In the lab, PbTe (Fm-3m) shows a smallest direct gap of 0.32 eV (rocksalt, 300 K).
Q: What does r²SCAN give for rock-salt PbTe (Fm-3m)?
A: The computed E_g (direct) is 1.090 eV.

Task: estimate the HSE06 result for CN2TiV2 (P-6m2).
Answer: largest atomic spin magnetic moment 0.511 μB

Experimentally, Al (Fm-3m) has a resistivity of 2.67 μΩ cm (fcc).
Q: What does PBEsol give for Al?
A: The bulk resistivity at room temperature is 2.4 μΩ·cm.

Q: What does PBEsol give for PdAl (P213)?
A: The density of states N(E) averaged over approximately E_F ± 0.2 eV is 0.252 states/eV per atom.

Q: What does TPSS give for Al3As2P (P3m1)?
A: The harmonic mean of the directional hole effective masses is 0.289 mₑ.

Task: estimate the mBJ result for H3KMg (Pm-3m) (-2.25% uniaxial strain along [111]).
Answer: harmonic mean of the directional hole effective masses 1.112 mₑ

In experiments on Na (Im-3m), the plasma energy is 5.91 eV (from optical plasma edge, core polarisation neglected).
Task: estimate the WC result for body-centered cubic Na.
Answer: density of states N(E) averaged over approximately E_F ± 0.2 eV 0.434 states/eV per atom, ⟨v_F⟩ 11.27 10⁵ m/s, free-carrier plasma energy averaged over all directions 6.183 eV and ρ_0λ averaged over transport directions 14.05 10⁻¹⁶ Ω m²

Task: estimate the PBE result for GeSiC2 (R3m) (+2.4% biaxial strain in the (0001) plane, other dimensions held).
Answer: conduction-band effective mass 0.34 mₑ

Q: What does LDA give for TaW2 (I4/mmm)?
A: The density of states N(E) averaged over approximately E_F ± 0.2 eV is 0.363 states/eV per atom and the ⟨v_F⟩ is 8.629 10⁵ m/s.

Measurements on unstrained BaCu2Se2 (Pnma) find a band gap of 1.63 eV (diffuse reflectance).
Task: estimate the r²SCAN result for BaCu2Se2 (I4/mmm) (-0.5% biaxial strain in the (001) plane).
Answer: computed E_g (direct) 0.699 eV

As measured, AlAs (F-43m) at ambient pressure has a band gap of 2.16 eV (298 K).
Q: What does HSE06@PBE give for AlAs (at 8 GPa)?
A: The computed bandgap is 1.95 eV.

Task: estimate the HSE06@PBE result for GeC (R-3m) (+2.4% biaxial strain in the (0001) plane).
Answer: computed bandgap 1.41 eV